crystal, space group, experiment, theory, remark, result
Y2ThSiON4, I4/mcm, -, G0W0 with the Bethe-Salpeter equation (from r2SCAN), -, theoretical optical energy gap from BSE on top of G0W0 3.20 eV; energy of the lowest-lying direct excitonic state at the G₀W₀+BSE level 3.20 eV; theoretical exciton binding energy E_b accounted for in the optical band gap 0.17 eV
β-CaB4O7, -, -, G0W0 with the Bethe-Salpeter equation (from r2SCAN), "estimated for the indirect exciton, with the direct one at 9.74 eV", theoretical optical energy gap from BSE on top of G0W0 9.36 eV
MgZnO2, P4/mmm, Mg0.5Zn0.5O (alloy): band gap 4.5 eV (film), G0W0 with the Bethe-Salpeter equation (from r2SCAN), "estimated for the indirect exciton, with the direct one at 5.25 eV", theoretical optical energy gap from BSE on top of G0W0 3.94 eV
Ba2Sr2O(O2)3, Pmma, -, G0W0 with the Bethe-Salpeter equation (from r2SCAN), -, theoretical optical energy gap from BSE on top of G0W0 4.51 eV; energy of the lowest-lying direct excitonic state at the G₀W₀+BSE level 4.51 eV; theoretical exciton binding energy E_b accounted for in the optical band gap 0.91 eV
chalcopyrite BeGeAs2, -, -, G0W0 with the Wannier-Mott model (from r2SCAN), "estimated for the indirect exciton, with the direct one at 1.86 eV, and with the binding by the Wannier-Mott model", theoretical optical energy gap from BSE on top of G0W0 1.49 eV
PdHf15O32, P1, -, G0W0 with the Bethe-Salpeter equation (from r2SCAN), -, theoretical optical energy gap from BSE on top of G0W0 2.23 eV; theoretical exciton binding energy E_b accounted for in the optical band gap 1.47 eV
H8Si9C4O15F6, P1, -, G0W0 with the Bethe-Salpeter equation (from r2SCAN), -, theoretical optical energy gap from BSE on top of G0W0 7.09 eV; energy of the lowest-lying direct excitonic state at the G₀W₀+BSE level 7.10 eV; theoretical exciton binding energy E_b accounted for in the optical band gap 0.73 eV
Na2Li8O5, I4/mmm, -, G0W0 with the Bethe-Salpeter equation (from r2SCAN), -, theoretical optical energy gap from BSE on top of G0W0 6.34 eV; energy of the lowest-lying direct excitonic state at the G₀W₀+BSE level 6.34 eV; theoretical exciton binding energy E_b accounted for in the optical band gap 1.18 eV
NaTaO3, R-3, "NaTaO3 (perovskite, Pnma): band gap 4.0 eV (powder, diffuse reflectance)", G0W0 with the Bethe-Salpeter equation (from r2SCAN), -, theoretical optical energy gap from BSE on top of G0W0 5.65 eV; energy of the lowest-lying direct excitonic state at the G₀W₀+BSE level 5.69 eV; theoretical exciton binding energy E_b accounted for in the optical band gap 1.50 eV
Mg3ZnO4, Pm-3m, -, G0W0 with the Bethe-Salpeter equation (from r2SCAN), "estimated for the indirect exciton, with the direct one at 6.06 eV", theoretical optical energy gap from BSE on top of G0W0 4.79 eV
CsAlSe2, C2/c, -, G0W0 with the Bethe-Salpeter equation (from r2SCAN), -, theoretical optical energy gap from BSE on top of G0W0 4.38 eV; energy of the lowest-lying direct excitonic state at the G₀W₀+BSE level 4.39 eV; theoretical exciton binding energy E_b accounted for in the optical band gap 0.37 eV
Ca7Ta16TeO48, I4/mmm, -, G0W0 with the Bethe-Salpeter equation (from r2SCAN), -, theoretical optical energy gap from BSE on top of G0W0 2.29 eV; theoretical exciton binding energy E_b accounted for in the optical band gap 0.29 eV
Na10H(CH3)(CN2)4, P-1, -, G0W0 with the Bethe-Salpeter equation (from r2SCAN), -, theoretical optical energy gap from BSE on top of G0W0 5.12 eV; energy of the lowest-lying direct excitonic state at the G₀W₀+BSE level 5.12 eV; theoretical exciton binding energy E_b accounted for in the optical band gap 1.34 eV
AlSbO4, Pna2_1, -, G0W0 with the Bethe-Salpeter equation (from r2SCAN), -, theoretical optical energy gap from BSE on top of G0W0 4.50 eV; energy of the lowest-lying direct excitonic state at the G₀W₀+BSE level 4.50 eV; theoretical exciton binding energy E_b accounted for in the optical band gap 0.33 eV
Sc3RhS6, Fdd2, -, G0W0 with the Bethe-Salpeter equation (from r2SCAN), -, theoretical optical energy gap from BSE on top of G0W0 1.99 eV; energy of the lowest-lying direct excitonic state at the G₀W₀+BSE level 2.00 eV; theoretical exciton binding energy E_b accounted for in the optical band gap 0.40 eV
Na2C2O4, P2_1/c, -, G0W0 with the Bethe-Salpeter equation (from r2SCAN), -, theoretical optical energy gap from BSE on top of G0W0 4.21 eV; energy of the lowest-lying direct excitonic state at the G₀W₀+BSE level 4.21 eV; theoretical exciton binding energy E_b accounted for in the optical band gap 3.33 eV
Ca3Cd2O5, Immm, -, G0W0 with the Bethe-Salpeter equation (from r2SCAN), "estimated for the indirect exciton, with the direct one at 3.82 eV", theoretical optical energy gap from BSE on top of G0W0 3.46 eV
AgBe6Au11O24, C2/m, -, G0W0 with the Bethe-Salpeter equation (from r2SCAN), -, theoretical optical energy gap from BSE on top of G0W0 1.94 eV; theoretical exciton binding energy E_b accounted for in the optical band gap 0.59 eV
BiRhO3, Cmcm, "BiRhO3 (Pnma): band gap 1.3 eV (powder, diffuse reflectance)", G0W0 with the Wannier-Mott model (from r2SCAN), "estimated for the indirect exciton, with the direct one at 1.83 eV, and with the binding by the Wannier-Mott model", theoretical optical energy gap from BSE on top of G0W0 1.49 eV
H2SiCO, P4/m, -, G0W0 with the Bethe-Salpeter equation (from r2SCAN), -, theoretical optical energy gap from BSE on top of G0W0 6.51 eV; energy of the lowest-lying direct excitonic state at the G₀W₀+BSE level 6.57 eV; theoretical exciton binding energy E_b accounted for in the optical band gap 0.65 eV
W3Te2Se4, Cm, -, G0W0 with the Wannier-Mott model (from r2SCAN), "estimated for the indirect exciton, with the direct one at 1.64 eV, and with the binding by the Wannier-Mott model", theoretical optical energy gap from BSE on top of G0W0 1.39 eV
PbMg31Zn8O40, I4/m, -, G0W0 with the Bethe-Salpeter equation (from r2SCAN), "estimated for the indirect exciton, with the direct one at 3.92 eV", theoretical optical energy gap from BSE on top of G0W0 3.74 eV
Sc2IF5, P4/mmm, -, G0W0 with the Bethe-Salpeter equation (from r2SCAN), -, theoretical optical energy gap from BSE on top of G0W0 4.13 eV; energy of the lowest-lying direct excitonic state at the G₀W₀+BSE level 4.19 eV; theoretical exciton binding energy E_b accounted for in the optical band gap 1.23 eV
Li2BaSnS4, I-42m, band gap 3.07 eV (powder), G0W0 with the Bethe-Salpeter equation (from r2SCAN), -, theoretical optical energy gap from BSE on top of G0W0 3.98 eV; energy of the lowest-lying direct excitonic state at the G₀W₀+BSE level 3.98 eV; theoretical exciton binding energy E_b accounted for in the optical band gap 0.35 eV
Al2Ge5O13, P-1, -, G0W0 with the Bethe-Salpeter equation (from r2SCAN), -, theoretical optical energy gap from BSE on top of G0W0 5.42 eV; energy of the lowest-lying direct excitonic state at the G₀W₀+BSE level 5.42 eV; theoretical exciton binding energy E_b accounted for in the optical band gap 0.30 eV
Ca3CdO4, Pm-3m, -, G0W0 with the Bethe-Salpeter equation (from r2SCAN), "estimated for the indirect exciton, with the direct one at 3.73 eV", theoretical optical energy gap from BSE on top of G0W0 2.79 eV
(SF6)(F2), P-1, -, G0W0 with the Bethe-Salpeter equation (from r2SCAN), -, theoretical optical energy gap from BSE on top of G0W0 3.77 eV; energy of the lowest-lying direct excitonic state at the G₀W₀+BSE level 3.77 eV; theoretical exciton binding energy E_b accounted for in the optical band gap 8.19 eV
Li2CaOS, P6_3/mmc, -, G0W0 with the Bethe-Salpeter equation (from r2SCAN), -, theoretical optical energy gap from BSE on top of G0W0 5.53 eV; energy of the lowest-lying direct excitonic state at the G₀W₀+BSE level 5.53 eV; theoretical exciton binding energy E_b accounted for in the optical band gap 0.42 eV